Simulation summary

Calculations on Al3HfRh8 (P3m1) with MACE-MPA-0 (machine-learned potential) yield an atomic volume of 15 A^3/atom.
Calculations on tetragonal V₃TaCs₄N₈ (P4̄m2, tetragonal) with MACE-MPA-0 (machine-learned potential) yield a bulk modulus K of 107 GPa.
Calculations on tetragonal Ca₄Zn₂N₂BiSb (P4/mmm, tetragonal) (+1.5% shear strain between [001] and [110]) with TM yield an average DOS within approximately ±0.2 eV of the Fermi level of 0.098 states/eV per atom, an E_strain of 0.864 meV per atom and a shearing stress (τ) of 0.924 GPa.
Calculations on triclinic C₁₈H₁₈Cl₂N₂O₂ (P1̄, triclinic) with HSE06+D3(BJ) yield a computed direct gap E_g,dir of 3.896 eV.
Calculations on Ga2F3 (C2/m) with DSH yield a strong-absorption onset (α = 10 μm⁻¹) of 4.646 eV, a reflectivity R(λ = 589 nm) of 10.20 %, a refractive index n (λ = 589 nm) of 1.938, an extinction coefficient κ (λ = 589 nm) of 0.000, a refractive index n (λ = 193 nm) of 1.451 and an extinction coefficient κ (λ = 193 nm) of 1.683.
Calculations on tetragonal CuPt₄Ni₄ (I4/mmm, tetragonal) (-1.5% biaxial strain in the (110) plane) with MACE-MPA-0 (machine-learned potential) yield an atomic volume of 13 A^3/atom.
Calculations on tetragonal BiIn₂AuSe₂ (I4̄m2, tetragonal) with GGA-PBEsol yield an atomic volume of 30 A^3/atom.
Calculations on monoclinic C₁₀H₆In₂F₄N₄ (C2/m, monoclinic) with rVV10 yield a minimum optical phonon frequency ω_min at the Γ point (imaginary modes negative) of 24.43 cm-1.
Calculations on NpCuPO (P4/nmm) (+0.8% uniaxial strain along [001]) with PET-OMat-S (machine-learned potential) yield an atomic volume of 15 A^3/atom. Experiment gives unstrained NpCuPO (P4/nmm) a volume of 14.57 Å³/atom (100 K, diffraction).
With DFT-LDA, we obtain for tetragonal Na₂K₂PoSe (P4/nmm, tetragonal) an atomic volume of 30 A^3/atom.
Calculations on SiO2 (P212121) (-1% biaxial strain in the (001) plane) with GGA-PBEsol yield a hole eff. mass (directional harmonic avg.) of 1.849 m_0, an E_strain of 0.744 meV per atom and a half-trace of the in-plane stress tensor (compression negative) of -0.369 GPa.
With r²SCAN, we obtain for Mg3Y3PtCu2 (P-62m) a unit cell dimension a of 7.349 Å, a c-axis length of 4.122 Å, a density of 5.700 g/cc, a mean NN distance of 2.843 Å, a shortest Mg–neighbor distance in the first coordination shell of 2.724 Å and a largest Mg–ligand distance in the first coordination shell of 3.328 Å.
With TM, we obtain for rhombohedral BiTlF₆ (R3̄, rhombohedral) an electron band mass of 1.46 m_0.
Calculations on monoclinic Ga₄CdP₄Se (Cm, monoclinic) with B3LYP yield a computed direct gap E_g,dir of 2.394 eV.
With HSE, we obtain for K2NiF4-type SnSr₂O₄ (I4/mmm, tetragonal) (-3% uniaxial strain along [110], other dimensions held) a mean NN distance of 2.129 Å, a shortest Sn–neighbor distance in the first coordination shell of 2.000 Å and a largest Sn–ligand distance in the first coordination shell of 2.061 Å.
With r2SCAN0, we obtain for triclinic C₁₇H₁₅PO₄ (P1, triclinic) a computed direct gap E_g,dir of 4.829 eV.